Calculated properties

Calculations on InAlO3 in No. 8 with PBEsol yield a calculated Eg of 2.0 eV.
Calculations on AuInAsCl (100) in No. 31 (film 4.1 angstroms in thickness) with PBE yield an IP of 5.7 eV.
Calculations on a (11-20)-oriented film of LiSn2As2 (thickness of about 8 Å, with substitution of the outermost Sn by Ga) with PBEsol yield a mean NN distance of 2.605 Å, a vertical distance between the top and bottom atoms of 6.344 Å and a first-neighbor distance from a substitutional site to the film's host atoms of 2.522 Å.
With r2SCAN, we obtain for TaSiC2 in P63mc a DOS near EF (about ±0.4 eV) of 0.342 states/eV per atom.
Calculations on Tl4InGa3Se8 in No. 111 with r2SCAN yield an effective mass of electrons of 0.38 mₑ.
With PW91, we obtain for the (111) surface of L12 AuCu3 in Pm-3m (8.6 Å film) (remark: doubtful: it includes the strain energy of another functional's geometry) a surface formation energy of 1.0 J/m2.
Calculations on LiCoF4 in No. 14 with PBE (remark: not the ground state) yield a cell length a of 5.529 Å, a b-axis length of 4.786 Å and a lattice parameter c of 5.635 Å. Measurements on it find a = 5.435, b = 4.653, c = 5.539 Å (170 K, neutron powder diffraction, on the paper's own axes).
Calculations on W3MoS4Te4 in No. 156 with PBE+D3(BJ) yield a cell length a of 3.318 Å and a lattice parameter c of 25.63 Å.
Calculations on a neutral O-site vacancy (site 6 of 6) in InGa3O6 in No. 8 (supercell size: 30 atoms) with MS2 yield a calculated largest spacing between adjacent energy levels near the Fermi level of 2.052 eV and a calculated HOMO-LUMO gap of 2.052 eV. When (In0.25Ga0.75)2O3 (alloy) is measured, the band gap is 4.55 eV (film).
Calculations on MnFeCo2 (010) in No. 71 (film 8.1 angstroms in thickness) with PBEsol (remark: doubtful: it includes the strain energy of another functional's geometry) yield a surface formation energy of 2.5 J/m2.
With PBEsol, we obtain for the (001) surface of Pt2Mo-type MoNi2 in Immm (3.8 Å film) a surface formation energy of 3.0 J/m2.
With HSEsol, we obtain for InGaSb2 (11-20) in No. 156 (film 9.1 angstroms in thickness) a calculated lowest direct bandgap of 1.502 eV. As measured, bulk Ga0.5In0.5Sb (alloy, F-43m) has a band gap of 0.34 eV.